First-principles data

Within DFT (r2SCAN), TaTi3V6W2 (#160) is found to have an average volume per atom of 15.3 Å³/atom.
Ba2AuSb (#225) was studied in PET-OMat-S (machine-learned potential), where its average volume per atom equals 36.2 Å³/atom.
BiSb5SeTe8 (#8) was studied in rVV10, where its average volume per atom equals 34.0 Å³/atom.
Within rev-vdW-DF2, LiRhS2 (P-3m1) is found to have an average volume per atom of 15.6 Å³/atom.
Within r2SCAN+SOC, La2CuSn6 (Amm2) is found to have an average volume per atom of 27.0 Å³/atom.
KNa3Cu4S4 (#12) was studied in PET-MAD-S 1.6+D3(BJ) (machine-learned potential), where its average volume per atom equals 18.1 Å³/atom.
Ga2Al2S2TeSe3 (P1) was studied in DFT (r2SCAN), where its average volume per atom equals 25.5 Å³/atom.
Within DFT (PBEsol), Y4CSe2 (Cmmm) is found to have an average volume per atom of 24.1 Å³/atom.
Within DFT (r2SCAN), VRh3Ga2 (#123) is found to have an average volume per atom of 13.5 Å³/atom.
Within DFT (PBEsol), Na2Nb2Se3S (#156) is found to have an average volume per atom of 19.3 Å³/atom.
Within hybrid DFT (HSE06), Hg2GePbP4 (#82) is found to have an average volume per atom of 24.4 Å³/atom.
Within DFT (PBEsol), Ni4Bi2Sb2As3P (#1) is found to have an average volume per atom of 17.9 Å³/atom.
Within SevenNet-0 (machine-learned potential), UCoP2 (#129) is found to have an average volume per atom of 15.8 Å³/atom.
Within DFT (r2SCAN), BaCu3O4 (#223) is found to have an average volume per atom of 12.6 Å³/atom. Experimentally, BaCu3O4 (Cmmm) has a volume of 14.80 Å³/atom (diffraction).
Within BEEF-vdW, YCuW2O8 (#2) is found to have an average volume per atom of 13.5 Å³/atom. Experiment gives YCuW2O8 (P1) a volume of 12.59 Å³/atom (diffraction).
PdAu4Sn (P-1) was studied in DFT (PBEsol), where its average volume per atom equals 17.3 Å³/atom.
Within DFT (PBEsol), CsRbAu2S4 (P4/m) is found to have an average volume per atom of 27.4 Å³/atom.
Cd2Sn2P3Sb (#5) was studied in r2SCAN-L, where its average volume per atom equals 27.8 Å³/atom.
Within DFT (PBEsol), PdNi2AuIn6 (Pm) is found to have an average volume per atom of 19.0 Å³/atom.
Within DFT (PBEsol), K2IrBr6 (Fm-3m) is found to have an average volume per atom of 29.1 Å³/atom.
CaCuSn (#189) was studied in DFT (PBEsol), where its average volume per atom equals 21.1 Å³/atom.
Ge2SnF8 (#12) was studied in r2SCAN+rVV10, where its average volume per atom equals 14.8 Å³/atom.
LaPd5Ag2 (I4/mmm) was studied in MACE-MPA-0 (machine-learned potential), where its average volume per atom equals 18.0 Å³/atom.
Within hybrid DFT (HSE06), Cs4OBr2 (#139) is found to have an average volume per atom of 44.1 Å³/atom.
Zr4Cu3AuAlGa3 (R3m) was studied in DFT (r2SCAN), where its average volume per atom equals 18.5 Å³/atom.
Within PET-MAD-S 1.6 (machine-learned potential), Fr3RbAg4 (#47) is found to have an average volume per atom of 44.0 Å³/atom.
Ti2PtSi2 (#127) was studied in DFT (PBEsol), where its average volume per atom equals 14.5 Å³/atom.
Within DFT (PBEsol), TiS (#187) is found to have an average volume per atom of 14.3 Å³/atom. Experimentally, TiS (R-3m) has a volume of 14.86 Å³/atom (diffraction).
Within rev-vdW-DF2, Cr2AlInSe6 (#8) is found to have an average volume per atom of 23.0 Å³/atom.
Be3HgZn2Te6 (#8) was studied in DFT (r2SCAN), where its average volume per atom equals 26.6 Å³/atom.
La2CuZnSi2 (#187) was studied in SevenNet-l3i5 (machine-learned potential), where its average volume per atom equals 22.2 Å³/atom.
Ba2PdTe (#74) was studied in DFT (PBEsol), where its average volume per atom equals 37.7 Å³/atom.